DFT results

Measurements on unstrained Cu2O (Pn-3m) find a volume of 12.97 Å³/atom (diffraction). When cuprite (Cu2O) (+1.5% uniaxial strain along [111]) is calculated with GGA-PBEsol, the volume is 12.5 Å³/atom. We ran r2SCAN+D3(BJ) on HfS6TiZr (space group P312, No. 149) and found that its lattice parameter along the a axis is 6.190 Å, its lattice parameter c is 5.808 Å, its mass density is 4.394 g cm⁻³, its average distance from each atom to its closest neighbor is 2.467 Å and its average bond length from S to its 3 closest atoms is 2.509 Å. When BiCuSeTe (space group R-3m, No. 166) is calculated with sX-LDA, the theoretical direct band gap is 0.944 eV. When Al5NAs4 (space group R3m) is calculated with r²SCAN, the mass density is 3.686 g cm⁻³, the average distance from each atom to its closest neighbor is 2.283 Å, the lattice parameter along the a axis is 3.851 Å, the lattice parameter c is 47.22 Å and the average distance from the Al site to its first coordination shell is 2.355 Å. We ran GGA-PBEsol on Al2PdPt3Y2 (space group P3m1, No. 156) and found that its electron-phonon resistivity at 300 K is 18.4 micro-ohm cm. We ran SCAN on cubic CTi and found that its near-Fermi-level density of states (DOS, window half-width ≈ 0.2 eV) is 0.127 states/eV per atom. When Ba2CaS4Sn (space group P2/m, No. 10) is calculated with GGA-PBEsol (remark: doubtful), the average electron effective mass is 0.45 m₀. We ran r2SCAN+D3(BJ) on As8Ca3Ga4Sr3 (space group C2, No. 5) and found that its average electron effective mass is 0.35 m₀. When Al2FeMn (space group P4/mmm, No. 123) is calculated with DFT-LDA (remark: doubtful: it includes the strain energy of another functional's geometry), the E_form is -0.30 eV atom⁻¹. We ran AM05 on Pb4SSe2Te (space group P4/mmm, No. 123) (-1% biaxial strain in the (001) plane) and found that its E(ε) − E(0) is 2.609 meV atom⁻¹ and its mean biaxial stress (tension positive) is -1.391 GPa. We ran r²SCAN on BNbRu3 (space group Pm-3m, No. 221) and found that its E_form is -0.30 eV atom⁻¹. We ran BEEF-vdW on Br4Te4TiZr (space group C2, No. 5) (remark: without LO-TO splitting) and found that its highest phonon wavenumber at q = 0 (without LO–TO splitting) is 243 cm-1. We ran GGA-PBEsol on AlBa2Si (space group Amm2, No. 38) and found that its bulk elastic modulus is 27 GPa. We ran HISS on AsAu2PSr4 (space group P2/m, No. 10) (remark: doubtful) and found that its directionally averaged hole effective mass (harmonic mean) is 0.750 m₀. We ran GGA-PBEsol on As2Be2Ca (space group P-3m1, No. 164) and found that its E_form is -0.64 eV atom⁻¹. When AuS2V (space group R-3m, No. 166) is calculated with LDA+SOC, the near-Fermi-level density of states (DOS, window half-width ≈ 0.2 eV) is 0.463 states/eV per atom.